Calculated properties

alpha-Sn, at p = 0.5 GPa; PBE; average DOS within approximately ±0.4 eV of the Fermi level 0.111 states/eV per atom
MnCoPd2 (space group Pmmm), +1.2% biaxial strain in the (100) plane; PBE; net spin moment 1.59 Bohr magnetons per atom
Pt8Bi2Te (space group P4/mmm, #123); PBEsol; D_calc 17.59 g/cc; average nearest-neighbor distance 2.778 Å; lattice parameter a 3.969 Å; c-axis length 12.63 Å; ⟨d_NN⟩ (Bi site, 12-fold coordination) 2.925 Å
MnCo4Ni3 (space group P-4m2, #115); SevenNet-l3i5 (machine-learned potential); compression modulus 162 GPa
RbFeMo2O8 (space group P-3m1, #164), -1.5% uniaxial deformation along [1-100]; LDA; V/N 15.4 Å^3/atom
HfZr3Se8 (space group P-4m2, #115), at p = 0.5 GPa; GFN1-xTB (tight binding); V/N 24.0 Å^3/atom
BaCoSO (space group Cmcm), +2.25% uniaxial strain along [010]; PBEsol; maximum distance from S to its first-shell neighbors 2.264 Å; average lateral strain -0.749 %
WSiC2 (space group P63mc, #186); WC; average DOS within approximately ±0.2 eV of the Fermi level 0.477 states/eV per atom
TlPbI3 (space group Pm-3m); PBEsol; electron effective mass m* 0.13 m_e
zinc-blende AlP (space group F-43m); GLLB-SC; electron effective mass m* 0.34 m_e
Ba3CaN2O (space group P4/mmm, #123); PBE; average DOS within approximately ±0.2 eV of the Fermi level 0.689 states/eV per atom
HfO2 (space group P42/nmc, #137), (001) in-plane biaxial strain of +1.5%; PET-MAD-S 1.6 (machine-learned potential); V/N 11.4 Å^3/atom; vs experiment: unstrained HfO2 (P21/c): volume 11.53 Å³/atom (diffraction)
Pb3ZrTi2O9 (space group Pmm2), +3% biaxial strain in the (100) plane; HSE06; calculated band-gap energy 3.28 eV
InGaTe2 (space group I4/mcm), +2.4% uniaxial strain along [001], other dimensions held; PBEsol; average nearest-neighbor distance 2.856 Å; distance from indium to the closest atom in its first coordination shell 3.420 Å; maximum distance from In to its first-shell neighbors 3.497 Å
ReSTe (space group R3m); optB88-vdW; ΔE_f -0.01 eV atom⁻¹
ReMoO6 (space group P4/mmm); PBEsol; V/N 13.5 Å^3/atom
Li2CuW2O8 (space group P-1), +3% uniaxial strain along [100]; PET-OMat-S (machine-learned potential); E(ε) − E(0) 4.014 meV atom⁻¹; σ_uniaxial (tensile > 0) 3.737 GPa
GaSc3N4 (space group I4/mmm, #139); PBE; energy relative to the P4/mmm ordering 14.46 meV atom⁻¹
CoAl (space group R-3m, #166), (0001) in-plane biaxial strain of +1%, no out-of-plane cell relaxation; r2SCAN+rVV10; net spin moment 0.85 Bohr magnetons per atom
MnP2GeS6, free-standing 2D crystal; PBE; electron affinity 4.51 eV
Zn8S7Se (space group P3m1, #156); r2SCAN+D3(BJ); calculated smallest direct gap 2.240 eV
BiRuO3 (space group R3c, #161), -1.5% uniaxial deformation along [0001]; PBEsol; average DOS within approximately ±0.2 eV of the Fermi level 0.663 states/eV per atom
CaZrCo10 (space group P6/mmm); PET-OMat-S (machine-learned potential); elastic modulus C44 49.81 GPa; VRH Poisson's ratio 0.390; longitudinal wave speed c_L in a polycrystal 4.911 km/s; S-wave velocity of the polycrystalline material 2.083 km/s; Debye temperature from elastic constants 295.3 K
Cd3S2Se (space group P3m1, #156), -1% uniaxial deformation along [0001]; Stillinger-Weber (force field); V/N 25.6 Å^3/atom